Calculated properties

Formula & Symmetry & Functional & Remark & Mean atomic volume [Å³ per atom] & measured \\
\hline
Ru3CoAl4 & Fmmm & PET-OMat-S (machine-learned potential) & - & 13.1 & - \\
monoclinic TlCl₃ & C2/m & HSE06+D3 & - & 29.1 & - \\
monoclinic V₂GeO₆ & C2/m & MACE-MPA-0 (machine-learned potential) & - & 10.8 & - \\
RbNa2TaSe4 & I-42m & PET-MAD-S 1.6 (machine-learned potential) & - & 31.7 & - \\
monoclinic La₄Co₂Zn₂Cd & P2/m & MACE-MPA-0 (machine-learned potential) & - & 24.5 & - \\
monoclinic Na₂Pb₂S₃ & C2/m & PET-MAD-S 1.6 (machine-learned potential) & - & 28.9 & - \\
triclinic Cu₃AgHg₂Si₂S₈ & P1 & PBEsol & - & 19.5 & - \\
rhombohedral Cs₃Ag₃As₂ & R-3m & HSE06 & - & 34.3 & - \\
trigonal V₂W & P-3m1 & PBEsol & - & 13.9 & - \\
monoclinic ordered CdSe₀.₂S₀.₄Te₀.₄ & Cm & Stillinger-Weber (force field) & - & 28.8 & - \\
Ta4CoSi & P4/mcc & PBEsol & - & 15.6 & - \\
tetragonal TiCo₃Al₂ & P4/mmm & PBEsol & - & 11.8 & - \\
monoclinic ordered ZnSe₀.₂₅Te₀.₇₅ & Cm & BEEF-vdW & - & 28.7 & - \\
orthorhombic Ta₅Pd & Cmmm & SevenNet-l3i5 (machine-learned potential) & - & 17.9 & - \\
Cr3W & C2/m & SevenNet-l3i5 (machine-learned potential) & - & 12.7 & - \\
trigonal Ni₂CoIn₂ & P-3m1 & PET-OMat-S (machine-learned potential) & - & 16.1 & - \\
rhombohedral NbMo₆ & R-3m & MACE-MPA-0 (machine-learned potential) & - & 16.0 & - \\
orthorhombic ordered Co₂HfSi₁.₅Ge₀.₅ & Amm2 & N12 & - & 13.2 & - \\
tetragonal FePd₂Ni₅ & I4/mmm & r2SCAN & - & 11.9 & - \\
tetragonal MgYAg₂ & P4/mmm & PBEsol & - & 20.5 & - \\
PbHgZnS3 & C2 & PBEsol & - & 22.2 & - \\
orthorhombic TaNbVW₉ & Imm2 & HSE06 & - & 15.9 & - \\
CeS2 & Fm-3m & PBEsol & - & 22.5 & CeS2 (Pnma): volume 22.42 Å³/atom (diffraction) \\
LuVO₃ perovskite & - & CHGNet 0.3.0 (machine-learned potential) & - & 11.2 & - \\
tetragonal Y₂NiIn & P4/mmm & r2SCAN & - & 22.9 & - \\
hexagonal MoZn₃ & P6₃/mmc & r2SCAN+D3(BJ)-ATM & - & 13.9 & - \\
monoclinic TiNb₃Co₄Si₄ & Pm & MACE-MPA-0 (machine-learned potential) & - & 14.9 & - \\
V7Co6 & R-3m & r2SCAN+rVV10 & - & 11.6 & - \\
monoclinic ordered Ag₂Si₀.₅Ge₀.₅S₃ & Cm & PET-OMAD-S (machine-learned potential) & - & 21.0 & - \\
Fe2BiSbO8 & Immm & PET-OMat-S (machine-learned potential) & not the ground state & 12.1 & - \\
monoclinic Mg₂La₈In & C2/m & PBEsol & - & 32.1 & - \\
monoclinic Zn₂HfO₄ & C2/m & MS-B86bl & - & 13.0 & - \\